DFT results

1. Au3 Zn1 (space group #123): LDA V/N 15.5 Å³ per atom; vs observed: Au3 Zn1 (Cmce): volume = 16.26 Å³/atom (diffraction)
2. Cu2 Pd1 V1 (space group #139): PBEsol electronic density of states near the Fermi level (within about 0.4 eV) 0.693 states/eV per atom, Hill shear modulus 70.39 GPa, polycrystalline Young's modulus (Hill) 188.0 GPa, maximum zone-centre vibrational frequency of the computational cell 276.2 cm⁻¹, ΔE_mix vs. P4/mmm VCu3 and P4/mmm VPd3 -53.67 meV atom⁻¹, Poisson's ratio (Voigt–Reuss–Hill average) 0.336